DFT results

According to WC, ordered GaP0.5As0.5 in #46 has a calculated energy gap of 1.02 eV. Measurements on GaP0.5As0.5 (alloy, F-43m) find a band gap of 2.0 eV (300 K).
At the vdW-DF-C09 level, L10 NiFe in P4/mmm shows a density of states N(E) averaged over approximately EF ± 0.2 eV of 0.636 states/eV per atom, a Fermi-surface average of vF of 4.560 10⁵ m/s, a spin polarization near the Fermi level of -44.91 % and a maximum local spin moment of 2.596 μ_B. Experimentally, NiFe (alloy, Fm-3m) has an ordered moment of 2.6 μB (for Fe, neutron diffuse scattering).
At the r²SCAN level, ZnMnMgN3 in #9 (alternating spin-up and spin-down (001) planes) shows a magnetization M of 0.00 μB per atom.
According to LDA, CdPbSSe in #186 has a calculated direct gap Eg,dir of 1.293 eV.
According to PBEsol, fluorite-type NiSi2 has a mean atomic volume of 13.0 Å³/atom. In the lab, it shows a volume of 13.17 Å³/atom (diffraction).
At the rVV10 level, hexagonal BN (+1.2% (0001) biaxial strain) shows a mean atomic volume of 9.4 Å³/atom. When unstrained BN (P63/mmc) is measured, the volume is 9.04 Å³/atom (diffraction).
According to r²SCAN, L12 SnMg3 has a ΔEf of -0.14 eV/atom.
At the PBEsol level, PbSr2GeO6 in #225 shows a ΔEf of -2.01 eV/atom.
According to LDA, Ti4C3N in #221 (uniaxial strain ∥ [001]: +3%) has a mean atomic volume of 9.7 Å³/atom.
According to PET-MAD-S 1.6 (machine-learned potential), SnSi4CGe4 in #8 has a ΔEf of 0.20 eV/atom.
At the PBE+U level, KLaTi2O6 in Amm2 (+2.4% shear strain between [001] and [100]) shows an electron effective mass m* of 1.08 m₀.
At the HSE06@PBE level, AlRbSiO4 in #173 (at the lattice parameters of KAlSiO4) shows a calculated energy gap of 6.63 eV.
At the PET-OMat-S (machine-learned potential) level, AlAg in #187 shows a lowest Γ-point phonon frequency excluding acoustic modes (imaginary reported as negative) of 137.4 cm-1.
At the PBEsol level, Ba3SrMo4O16 in P1 (-0.75% biaxial strain in the (010) plane) shows a calculated direct gap Eg,dir of 3.958 eV.
At the PBEsol level, Ge in #63 shows a lowest Γ-point phonon frequency excluding acoustic modes (imaginary reported as negative) of 30.56 cm-1.
According to PBEsol, Zn5Mg3S4Se4 in #6 (uniaxial strain ∥ [010]: -1.5%) has a harmonic mean of the directional hole effective masses of 0.396 m₀, an energy relative to the unstrained structure of 1.132 meV per atom and a uniaxial stress (+ tensile, − compressive) of -1.064 GPa.
According to r²SCAN, rock-salt LaAs in #225 (P = 2 GPa) has a calculated energy gap of 0.00 eV.
At the PET-OMAD-S (machine-learned potential) level, beta-Sn3N4 in P63/m (remark: without LO-TO splitting) shows an ω_max(Γ) of 755 cm-1.
According to BLYP, VHfO4 in #65 has a magnetization M of 0.17 μB per atom.
At the PBE+D3 level, LuInGa2O6 in P-3m1 (-3% biaxial strain in the (0001) plane) shows a mean atomic volume of 11.7 Å³/atom.
According to PBE, CdLaLi2 in #225 has a density of states N(E) averaged over approximately EF ± 0.2 eV of 1.169 states/eV per atom, a Fermi-surface average of vF of 2.594 10⁵ m/s, a G_VRH of 8.64 GPa, an isotropic Young's modulus in the Voigt–Reuss–Hill (VRH) scheme of 23.79 GPa, a C11 of 44.54 GPa and a C12 of 25.79 GPa.
At the LDA level, AlInO3 in #155 (remark: without LO-TO splitting) shows an ω_max(Γ) of 686 cm-1.
According to MACE-MPA-0 (machine-learned potential), PdNiCo10Fe2Mn2 in #139 (+2% (001) biaxial strain) has an energy relative to the unstrained structure of 2.995 meV per atom and a mean biaxial stress (tension positive) of 1.864 GPa.
At the PBEsol level, BiTlTe2 in #166 shows a calculated energy gap of 0.26 eV.
At the MACE-MPA-0 (machine-learned potential) level, Ni3PdFe2Mn2 in #47 (uniaxial strain ∥ [010]: -0.75%) shows an energy relative to the unstrained structure of 0.247 meV per atom and a uniaxial stress (+ tensile, − compressive) of -0.858 GPa.
According to PBE, In2Mn9Ho in #194 has a lattice constant a of 5.124 Å and a unit cell dimension c of 15.58 Å.
According to PBE, CsSrBr3 in P1 (at 2 GPa) (remark: doubtful) has a harmonic mean of the directional hole effective masses of 1.540 m₀.
At the r²SCAN level, Al6N5P in #156 (+2% (0001) biaxial strain) shows a density of states N(E) averaged over approximately EF ± 0.4 eV of 0.025 states/eV per atom and a mean biaxial stress (tension positive) of 6.635 GPa.
According to PBEsol, MnK6O4 in #186 (alternating spin-up and spin-down (0001) planes) has a maximum local spin moment of 3.581 μ_B and a total energy relative to the ferromagnetically initialized calculation of -2.88 meV per Mn atom.
According to PBEsol, SnCdCu2 in #187 (-1.2% (11-20) biaxial strain) has a mean atomic volume of 17.8 Å³/atom.
According to PBE+D3(BJ), ReSnS3Se in #156 (uniaxial strain ∥ [0001]: +2.4%) has a lattice constant a of 3.431 Å, a unit cell dimension c of 12.13 Å, a density of 6.447 g/cm³, an avg. NN distance rNN of 2.520 Å, a shortest center-to-vertex distance in the Sn coordination polyhedron of 2.565 Å and a d_max from Sn to its first coordination shell of 2.702 Å.
According to LDA, ordered In0.5Ga0.5S in #186 has a C13 of 18.60 GPa, a C33 of 58.02 GPa, a C44 of 14.08 GPa and a Poisson's ratio (Hill) of 0.270.